Simulation summary

| compound | space group | case | functional | remark | result | experimental value |
|---|---|---|---|---|---|---|
| GaPd | Pnma | - | DFT-r2SCAN | doubtful: it relaxed to a cell whose proportions differ from the given one's by over 8% | volume 15.6 Å^3/atom | GaPd (P213): volume 14.68 Å³/atom (295 K, diffraction) |
| Br$_4$RaSr | R$\bar{3}$m | +1% biaxial strain in the (0001) plane | DFT-PBEsol | - | strain energy per atom 0.727 meV atom⁻¹; half-trace of the in-plane stress tensor (compression negative) 0.325 GPa | - |
| TiVMoRu | F-43m | - | SG4 | - | compression modulus 236 GPa | - |
| C$_3$TaTiW | R3 | - | DFT-r2SCAN | - | volume 10.9 Å^3/atom | - |
| AuCu$_3$Sb$_8$ | C2/m | - | DFT-PBEsol | - | calculated bandgap 0.00 eV | - |
| Al$_2$AsIn$_2$PSb$_2$ | Fmm2 | +2% uniaxial strain along [100], other dimensions held | DFT-HSE06 | - | nearest-neighbor distance averaged over all atoms 2.555 angstrom; d$_{min}$(P–first shell) 2.460 angstrom; maximum first-shell bond length around phosphorus 2.596 angstrom | - |
| strontium scandate | Pnma | - | r2SCAN+D3(BJ)-ATM | - | volume 12.4 Å^3/atom | - |
| Al$_3$As$_4$Cd$_4$GaO$_4$ | P1 | on the lattice of Mg4Al3GaAs4O4 | DFT-HSE06 | - | calculated min. direct gap 1.399 eV | - |
| Nb$_2$NiPt | Cmmm | - | DFT-PBEsol | - | electronic DOS in a window of about ±0.4 eV centered on the Fermi energy 0.713 states/eV per atom | - |
| ScIn2N3 | Cmc21 | - | AK13 | - | effective mass of electrons 0.31 m_e | - |
| Ag$_3$CuIn$_2$ | Pm | +0.75% shear strain between [001] and [010] | DFT-r2SCAN | - | lowest optical phonon frequency at Γ (imaginary shown as negative) 56.04 cm⁻¹ | - |
| cubic lead difluoride | - | - | DFT-HSE06 | doubtful: it includes the strain energy of another functional's geometry | ΔH$_f$ -2.42 eV per atom | formation enthalpy -675.99 kJ/mol (β, 298.15 K) |